Computed values

Formula, Space group, System, Theory, Remark, Result, experiment
O2ClF, Cc, -, r2SCAN+D3(BJ), doubtful: two programs disagree under rev-vdW-DF2, atomic volume 15 Å3/atom, -
NaF5, I41/amd, under an applied pressure of 5 GPa, r2SCAN meta-GGA, -, lattice parameter a 5.411 Å; c-axis lattice parameter 9.435 Å; mass per unit volume 2.836 g cm⁻³; average nearest-neighbor distance 1.766 Å; d_min(Na–first shell) 2.244 Å; distance from sodium to the furthest atom in its first coordination sphere 2.244 Å, -
V2CSb, P63/mmc, -, DFT (PBEsol), -, atomic volume 13 Å3/atom, -
MgHg3Se3Te, Amm2, -, r2SCAN meta-GGA, -, lattice parameter a 4.417 Å; lattice parameter b 8.815 Å; c-axis lattice parameter 12.44 Å; mass per unit volume 6.792 g cm⁻³; average nearest-neighbor distance 2.673 Å, -
In5P4Sb, I-4m2, -0.75% strain applied along the [001] axis, r2SCAN meta-GGA, -, atomic volume 27 Å3/atom, -
TaCuAl, Imma, -, MACE-MPA-0 (machine-learned potential), -, atomic volume 14 Å3/atom, -
low quartz (silica), -, shear strain of +4.5% between the [0001] and [11-20] directions, HSE06 hybrid DFT, -, computed direct band gap 7.958 eV; direction-averaged hole mass m_h (harmonic mean) 2.478 m_e; E_strain 4.358 meV per atom; shear stress component 2.355 GPa, "unstrained SiO2 (P42/mnm): optical gap = 8.75 eV (single crystal, 290 K, optical absorption threshold)"
BaIn2SnO6, R-3, lattice fixed to that of SrIn2SnO6, DFT (PBEsol), -, electron band mass 0.34 m_e, -
Ti3Au, P4/mmm, -, HSE06 hybrid DFT, -, mean density of states in a window of roughly ±0.2 eV centred on E_F 0.582 states/eV per atom; mean carrier speed at the Fermi energy 2.937 10⁵ m/s, -
BaLi4Bi2, R-3m, -, DFT (PBEsol), -, electron band mass 0.34 m_e, -
Sc3Ti5N8, R-3m, -, r2SCAN meta-GGA, -, ΔE_f -2.1 eV per atom, -
V2Al, Cmcm, -, DFT-LDA, -, mean density of states in a window of roughly ±0.2 eV centred on E_F 0.898 states/eV per atom, -
Au3SO4F, P-43m, -, SevenNet-l3i5 (machine-learned potential), without LO-TO splitting, top zone-centre optical mode 896 cm-1, -
Nb10Pb7, P-31m, "biaxial ε_∥ = -0.8%, (0001) plane", HISS, -, atomic volume 20 Å3/atom, -
YSc4N5, R-3m, -, r2SCAN+rVV10, doubtful: it includes the strain energy of another functional's geometry, ΔE_f -2.2 eV per atom, -
Ni2MnFe, Pmmm, -, r2SCAN meta-GGA, -, magnetization M 1.9 Bohr magnetons per atom, -
C6H6BFO2, P21/c, "biaxial ε_∥ = +1%, (010) plane", HSE06+D3, -, distance from fluorine to the furthest atom in its first coordination sphere 1.356 Å; relative change in the (010) interplanar spacing -0.327 %, -
C2I4O2Pt2, C2/c, at 4 GPa, rVV10, -, electron band mass 0.98 m_e, -
Mg2Pt9Au, P4/mmm, -, PET-OMat-S (machine-learned potential), -, compression modulus 189 GPa, -
Na2ZnMnCl6, R3, lattice fixed to that of Na2CdMnCl6, r2SCAN meta-GGA, -, largest local spin magnetic moment μ_spin 4.425 μ_B, -
SrPbBi2, P4/mmm, -, DFT-LDA, -, minimum optical phonon frequency ω_min at the Γ point (imaginary modes negative) 46.55 cm-1, -
In2GaP2As, Cm, -, HSE06 hybrid DFT, -, lattice parameter a 13.64 Å; lattice parameter b 4.100 Å; c-axis lattice parameter 5.832 Å; mass per unit volume 4.907 g cm⁻³; average nearest-neighbor distance 2.451 Å; lattice parameter β (conventional cell) 115.2 deg, -
SnSi4C, P3m1, -1% biaxial strain in the (0001) plane, rev-vdW-DF2, -, atomic volume 18 Å3/atom, -
Fe2Co3Ge, P-3m1, -, DFT-LDA, -, mean density of states in a window of roughly ±0.4 eV centred on E_F 1.139 states/eV per atom; spin polarization near E_F -59.91 %; largest local spin magnetic moment μ_spin 2.540 μ_B, -
Pt3Cu3Al2, Pmmm, -, PET-OMat-S (machine-learned potential), -, atomic volume 14 Å3/atom, -
PtAg3, Pm-3m, -, EAM (force field), -, Debye temperature derived from elastic moduli 240.8 K, -
InWN3, Pmc21, +1% biaxial strain in the (001) plane, DFT (PBEsol), -, median energy of optical transitions 3.583 eV; E_strain 1.506 meV per atom; mean in-plane normal stress in the tension-positive convention 1.921 GPa, -
alpha-TeO2, P41212, -, DFT (PBEsol), -, atomic volume 14 Å3/atom, volume = 14.70 Å³/atom (diffraction)
MnPbF6, P-1, lattice fixed to that of MnSnF6, r2SCAN meta-GGA, -, Debye temperature derived from elastic moduli 196.8 K, -
Ta2Ir3Co3, Pm, on the lattice of Mo2Ir3Co3, DFT (PBEsol), -, computed band gap 0.0 eV, -
Nb3Mo13, Amm2, -0.8% biaxial strain in the (001) plane, r2SCAN meta-GGA, -, lattice parameter a 8.892 Å; lattice parameter b 6.307 Å; c-axis lattice parameter 9.075 Å; mass per unit volume 9.959 g cm⁻³; average nearest-neighbor distance 2.715 Å; d_min(Nb–first shell) 2.728 Å, -
NaInMoF6, P312, on the lattice of NaInTiF6, DFT (PBEsol), -, compression modulus 26 GPa, -